Simulation summary

| Compound | Symmetry | Case | Method | Remark | Result | experiment |
|---|---|---|---|---|---|---|
| Au5AgZn4 | P4/mmm | (110)-oriented surface, 8.6 Å thin film | DFT (PBEsol) | - | work function 4.84 eV | - |
| BiInS3 | Pnma | - | hybrid DFT (HSE06) | - | lattice constant a 9.436 Å; lattice constant b 3.925 Å; lattice constant c 13.32 Å; density 5.654 g/cm³; mean distance to the nearest neighbour 2.582 Å; shortest distance between two atoms 2.551 Å | BiInS3 (Pnma): a = 9.927, b = 3.889, c = 13.222 Å (film, 500 nm, X-ray diffraction, on the paper's own axes) |
| α-TeO2 | P41212 | (100) surface, 9.7 Å film | HSE03 | - | ionization potential 6.32 eV | - |
| VNi2Si3 | R3m | neutral Si-on-Ni antisite (next to 5 Si and 3 V), 24-atom cell, from the pure elements | rev-vdW-DF2 | doubtful: it includes the strain energy of another functional's geometry | formation energy 1.95 eV | - |
| SrOsO3 | C2/m | (001)-oriented surface, 12.3 Å thin film | hybrid DFT (HSE06) | - | electron affinity 4.36 eV | - |
| Zr2Ag3 | I4/mmm | (110) surface, 4.7 Å film | DFT (LDA) | - | work function 4.31 eV | - |
| ScZrS | P4/nmm | neutral scandium on the sulfur site (ScS), pure-element reservoirs, 24-atom supercell | DFT (LDA) | doubtful: it includes the strain energy of another functional's geometry | formation energy 5.49 eV | - |
| TiCoNiZn | F-43m | (110)-oriented surface, 8.1 Å thin film | DFT (r2SCAN) | - | density of states within about 0.2 eV of the Fermi level 0.669 states/eV per atom | - |
| CsPdBr3 | C2/c | (110)-oriented surface, 12.7 Å thin film | DFT (PBEsol) | - | ionization potential 5.16 eV | - |
| PtAu2 | P-3m1 | - | DFT (LDA) | - | calculated band gap 0.00 eV | - |
| Ni2CuAl | I4/mmm | - | DFT (PBEsol) | - | volume 11.2 Å³ per atom | - |
| Nb5GaSn2 | C2/c | neutral tin on the gallium site (SnGa), 32-atom host supercell | hybrid DFT (HSE06) | - | density of states within about 0.4 eV of the Fermi level 0.466 states/eV per atom | - |